Calculated properties

DD-r2SCANH with spin-orbit coupling run on Cu2BeSnS4 (I-4) finished: offset of the lowest direct gap above the band gap computed with DD-r²SCANH = 0.00 eV
r2SCAN run on Co2NiPt4Cu2 (P-3m1) finished: V/N = 13.3 Å³/atom
r2SCAN+rVV10 run on Ru2ZnSn (P4/mmm) (remark: the magnetic order is undecided) finished: maximum on-site magnetic moment = 0.20 Bohr magnetons, magnetic polarization J = 0.08 T, unsigned degree of spin polarisation at E_F = 36 %, energy by which FM order is favored over the best competing order = 2 meV per magnetic atom
r2SCAN+rVV10, with faces that a learned potential relaxed and DFT didn't run on cubic Sr2Sb2O7 (Fd-3m) finished: nanoparticle formation energy ΔE_f at a size of 5 nm, using slab models relaxed only with a machine-learned interatomic potential = -2.173 eV atom⁻¹
r2SCAN run on hexagonal Mo3WBC3 (P-6m2) finished: net spin moment = 0.00 μB per atom
r2SCAN run on tetragonal TaZnMgLaO6 (P42/n), (001) surface finished: surface energy σ = 1.35 J m⁻²
r2SCAN run on monoclinic ReMo2Ti2ScCu12Cs6Te8Se12S4 (C2), (001) surface finished: surface energy σ = 0.16 J m⁻²
r2SCAN run on monoclinic WNbY5O12 (C2) finished: V/N = 13.3 Å³/atom
r2SCAN+U run on Ba5V3O12Cl (P63/m) finished: E_f = -3.08 eV atom⁻¹
r2SCAN+rVV10 run on α-V2O5 (Pmmn), neutral O vacancy finished: M_tot(with vacancy) − M_tot(pristine) = 1.98 Bohr magnetons
HSE06 run on trigonal Ir2YO6 (P-31m) finished: calculated energy gap = 0.83 eV
r2SCAN run on tetragonal OsMo2B2 (P4/mbm) finished: density = 12.08 g cm⁻³, decomposition energy (negative if stable) = 156 meV atom⁻¹, cohesive energy E_c = 6.62 eV atom⁻¹, D(E_F) = 0.46 per eV per atom
PBEsol run on La2CeYTi2O10 (Pm) finished: density = 5.48 g cm⁻³, D(E_F) = 0.38 per eV per atom
r2SCAN+rVV10 run on monoclinic BiIn3Te (P21/m), (102) surface finished: work function φ = 4.21 eV
r2SCAN run on rhombohedral Mo2Ta3Mg2Si2N10 (R3m) finished: E_f = -1.14 eV atom⁻¹
r2SCAN run on Tm6Ni13Zn3 (R-3m) (remark: 4f moments left out; the magnetic order is undecided) finished: maximum on-site magnetic moment = 0.41 Bohr magnetons, magnetic polarization J = 0.03 T, unsigned degree of spin polarisation at E_F = 16 %, energy by which FM order is favored over the best competing order = 0.0 meV per magnetic atom
r2SCAN run on tetragonal RhKSb (P4/nmm) (remark: the magnetic order is undecided) finished: net spin moment = 0.06 μB per atom
HSE06 run on SF6 (P-3m1) finished: calculated energy gap = 9.19 eV
r2SCAN+rVV10 run on CsNi6In4Sb4 (P6/mmm) finished: K_0 = 44 GPa
r2SCAN run on tetragonal Al2MnTi (P4/mmm) finished: E_f = -0.37 eV atom⁻¹
r2SCAN run on Hg7Si12O24 (P6/mmm), (0001) surface finished: surface energy σ = 0.04 J m⁻²
r2SCAN run on tetragonal Al4Cs2SiP6 (P-4m2) finished: net spin moment = 0.00 μB per atom
r2SCAN+rVV10 run on Ca2SnS4 (Pnma) finished: net spin moment = 0.00 μB per atom
HSE06 run on orthorhombic Ge4Se3S (Pmn21) finished: calculated minimum vertical gap between the valence and conduction bands = 1.08 eV, calculated band gap with SOC = 1.01 eV, density = 5.09 g cm⁻³, decomposition energy (negative if stable) = 102 meV atom⁻¹ [measured: GeS0.25Se0.75 (alloy, Pnma): band gap 1.27 eV (nanostructure, diffuse reflectance)]
r2SCAN run on tetragonal BiAg2Th5 (I4/mcm) finished: V/N = 29.4 Å³/atom
LDA run on tetragonal AlGaTiGe (P4/nmm), (113) surface finished: surface energy σ = 1.26 J m⁻²
r2SCAN run on orthorhombic Cu3Ba (Pmmn) finished: net spin moment = 0.00 μB per atom
DD-r2SCANH with spin-orbit coupling run on monoclinic Mg3Se2S (C2) finished: offset of the lowest direct gap above the band gap computed with DD-r²SCANH = 0.00 eV
r2SCAN+rVV10 run on Na3As (P63cm) finished: density = 2.45 g cm⁻³, decomposition energy (negative if stable) = -240 meV atom⁻¹, cohesive energy E_c = 2.16 eV atom⁻¹ [measured: Na3As (P63/mmc): density 2.36 g/cm³]
HSE06 run on MgMo2O7 (P21/c) finished: calculated energy gap = 5.31 eV
r2SCAN run on tetragonal WTi4C5 (I4/m) finished: density = 7.15 g cm⁻³, decomposition energy (negative if stable) = 4 meV atom⁻¹, cohesive energy E_c = 7.32 eV atom⁻¹, D(E_F) = 0.26 per eV per atom
DD-RSH-CAM with spin-orbit coupling run on monoclinic SnAl2CdN4 (Pc) finished: calculated lowest direct band-to-band transition energy minus band gap in DD-RSH-CAM = 0.00 eV